Computed values

crystal & space group & system & functional & remark & result & lab value \\
\hline
GeSi7C8 & F-43m & - & DFT (PBEsol) & - & lowest zone-centre optic mode frequency (negative when imaginary) 201.0 cm-1; mean electronic dielectric constant ε$_{∞}$ 7.213; isotropic average of the lattice thermal conductivity tensor at 300 K 197.1 W/(m K); isotropic average of the lattice thermal conductivity tensor at 300 K in the absence of isotopic disorder 257.0 W/(m K); mean long-wavelength refractive index 2.686; refractive index difference n$_{e}$ − n$_{o}$ 0.000 & - \\
tetragonal PdNi$_{2}$Al & No. 123 & 5 GPa & PET-OMat-S (machine-learned potential) & - & atomic volume 12.2 Å³ per atom & - \\
α-rubidium azide & No. 140 & - & DD-PBE0 & - & theoretical E$_{gap}$ 7.59 eV & - \\
trigonal Zn$_{3}$Cd$_{2}$HgTe$_{6}$ & No. 156 & - & r2SCAN meta-GGA & - & hole effective mass (harmonic mean over directions) 0.208 m0 & - \\
monoclinic Mg$_{2}$Si$_{2}$P$_{3}$As & No. 5 & - & DFT (PBEsol) & - & transverse acoustic velocity v$_{T}$ in polycrystalline form 3.393 km s⁻¹; θ$_{D}$ from elastic constants 407.6 K & - \\
rhombohedral K$_{2}$FCl & No. 166 & - & r2SCAN meta-GGA & - & lowest zone-centre optic mode frequency (negative when imaginary) 109.2 cm-1 & - \\
cubic ZrFe$_{4}$Au & No. 216 & -0.5% equibiaxial strain in (001) & r2SCAN meta-GGA & - & theoretical E$_{gap}$ 0.00 eV & - \\
KIrTe2 & P63/mmc & - & HSE06 hybrid DFT & doubtful: it includes the strain energy of another functional's geometry & ΔE$_{f}$ -0.70 eV per atom & - \\
Ga4P2AsSb & P3m1 & - & HSE06 hybrid DFT & - & theoretical direct band gap 0.320 eV & - \\
hexagonal cadmium telluride & - & under uniaxial strain of +0.5% in the [0001] direction & r2SCAN meta-GGA & - & theoretical E$_{gap}$ 1.19 eV & CdTe (wurtzite, P63mc): band gap = 1.53 eV (nanostructure, micro-photoluminescence) \\
monoclinic Ca$_{4}$As$_{2}$ClBr & No. 10 & - & DFT-LDA & doubtful: it includes the strain energy of another functional's geometry & ΔE$_{f}$ -1.73 eV per atom & - \\
In5Al2As5P2 & R3m & - & DFT (PBEsol) & - & bulk elastic modulus 63 GPa & - \\
orthorhombic In$_{3}$Ga$_{2}$P$_{3}$As$_{2}$ & No. 44 & -1% equibiaxial strain in (001) & r2SCAN meta-GGA & - & lowest zone-centre optic mode frequency (negative when imaginary) 50.84 cm-1 & - \\
SrMgZn2Al2 & P-3m1 & - & WC & - & D(E) averaged from about 0.2 eV below to about 0.2 eV above E$_{F}$ 0.391 states/eV per atom & - \\
tetragonal Ba$_{2}$Zn$_{2}$PSbF$_{2}$ & No. 99 & - & r²SCANh & - & atomic volume 22.3 Å³ per atom & - \\
HfCuNi3Zn & R3m & - & r2SCAN meta-GGA & - & lowest zone-centre optic mode frequency (negative when imaginary) 81.45 cm-1 & - \\